With DFT (PBE), we obtain for Ta4RhB4 in C2/m, No. 12 a volume per atom of 11.7 A^3/atom.

Calculations on Li2FeO4 in Pmn21 with r²SCAN+U yield a largest site-resolved magnetic moment of 1.47 μB, a magnetisation μ_0M of 0.27 T and an E(lowest non-FM order) − E(FM) of 2 meV per magnetic atom.

Calculations on BaLaScO4 in P4/nmm, No. 129 with DFT (PBE) yield a volumetric mass density of 5.66 g/cm3, a ΔE vs. competing phases of 8 meV atom⁻¹ and a cohesive energy of 6.50 eV atom⁻¹.

Calculations on Zr2N2S in P63/mmc, No. 194 with HSE06 hybrid DFT yield a theoretical electronic band gap of 1.43 eV. In the lab, Zr2N2S (P63/mmc) shows an optical gap of 2.9 eV (film, nanostructure, 99 nm, ellipsometry).

With G₀W₀@r²SCAN, we obtain for K5NaP2 in P3m1, No. 156 a lowest direct E_g^QP (G0W0 from r2SCAN) of 1.15 eV and a direct QP gap minus fundamental QP gap (G_0W_0 from r2SCAN) of 0.04 eV.

With r2SCAN meta-GGA, we obtain for SrCdIn in P63/mmc, No. 194 a formation energy per atom of -0.49 eV atom⁻¹.

Calculations on potassium tetrafluoromanganate(II) (K2MnF4) in I4/mmm, No. 139 with r²SCAN+U+rVV10 yield a theoretical smallest direct band-gap energy E_g,dir of 3.83 eV.

With HSEsol, we obtain for Cs4Sb2Br3Cl9 in Cmm2, No. 35 a theoretical electronic band gap of 0.61 eV.

With r²SCAN+U+rVV10, we obtain for Ni(OH)3·H2O in C2 a volume per atom of 6.8 A^3/atom.

With DFT (PBE), we obtain for O3-type potassium chromite a magnetic moment per atom of 0.00 μ_B/atom.

Calculations on Li5CoCl8 in Immm, No. 71 with PBE+U yield a largest site-resolved magnetic moment of 2.04 μB, a magnetisation μ_0M of 0.08 T and an E(lowest non-FM order) − E(FM) of 2 meV per magnetic atom.

With r²SCAN+rVV10, harmonic, we obtain for Mn(OH)3 in P63 a r2SCAN wavenumber of the lowest Γ-point optical phonon (negative when imaginary) of -123 cm⁻¹, an ω_max(Γ) (r2SCAN, no LO-TO splitting) of 3504 cm⁻¹, a lowest r2SCAN phonon frequency at zone-boundary points q = G/2 (negative if imaginary) of -75 cm⁻¹, a r2SCAN imaginary soft-mode frequency (most negative value, 0 if none) of -123 cm⁻¹ and a max. phonon freq. (r2SCAN) of 3509 cm⁻¹.